crystal; symmetry; system; functional; volume [A^3/atom]; measured
Zr2VAl3; R-3m; +1.2% uniaxial strain along [0001]; HSE; 18.0; -
BaZnOTe; #186; -; PET-OMAD-S (machine-learned potential); 25.1; -
Ba2CuZnGa2; P-6m2; -; r²SCAN; 27.7; -
CsBe₄P₃; #123; -; r²SCAN; 17.1; -
V3Rh2Pt; P4/mmm; -; HSE12s; 13.3; -
Cs₂LiInI₄; #10; -; r²SCAN+rVV10; 44.4; -
BaNiSn₃; #107; -; r²SCAN; 25.6; -
Ba₂AgCu; #160; biaxially strained by -1% in the (112̄0) plane; r²SCAN+rVV10+SOC; 37.3; -
Ge₂Sc; #69; -; SG4; 18.0; -
antiperovskite Sr3SnO; Pm-3m; -; r²SCAN+D3(BJ); 27.0; -
K2MgH4; I4/mmm; -; PET-OMat-S+D3(BJ) (machine-learned potential); 15.0; volume = 15.82 Å³/atom (diffraction)
CsRbS; R-3m; -; GGA-PBEsol; 40.4; -
MgHgS₂; #166; -; PET-OMAD-S+D3(BJ) (machine-learned potential); 22.6; -
Ba₃MoO₆; #148; -; mBEEF; 18.5; -
Cd₃HgTl₄Cl₄; #121; -; HSE; 31.5; -
ZnCdSi₂P₃As; #1; -; GGA-PBEsol; 20.4; -
Mo2W2Se7S; Cm; -0.5% uniaxial strain along [001]; PET-MAD-S 1.6+D3(BJ) (machine-learned potential); 20.3; -
IrSnSe₄; #12; biaxially strained by -0.8% in the (100) plane; vdW-DF-cx; 23.1; -
Cs₃Rb₅Te₄; #6; -; r²SCAN; 49.6; -
W₂Rh; #227; -; DFT-LDA; 15.6; -
K₂Au₂Se₃S; #38; -; PET-OMat-S (machine-learned potential); 28.4; -
hexagonal cadmium sulphide; -; ε_[0001] = +2%, uniaxial; DFT-LDA; 24.6; unstrained CdS (P63mc): volume = 25.12 Å³/atom (diffraction)
Mg₄RhAg; #123; pressurized to 3 GPa; PET-OMAD-S (machine-learned potential); 16.9; -
hexagonal MnCoGe; #194; ε_[112̄0] = -3%, uniaxial; r²SCAN; 12.6; -
ScCoAl₂; #123; -; GGA-PBEsol; 15.0; -
HfPtAg₂; #139; -; HISS; 17.3; -
Sn₃Si₄C₃; #160; biaxially strained by +2% in the (0001) plane; PET-OMat-S (machine-learned potential); 18.6; -
Ta₃Tl; #123; pressurized to 4.5 GPa; HISS; 18.3; -
Hf₂ZrN; #65; -; rMS-RPBEl; 17.6; -
Al3PSb2; P3m1; -; SevenNet-l3i5 (machine-learned potential); 26.7; -
Rb4HI3; Pm-3m; -; GGA-PBEsol; 45.9; -
AgGa₄AlSe₈; #111; -; GGA-PBEsol; 24.2; -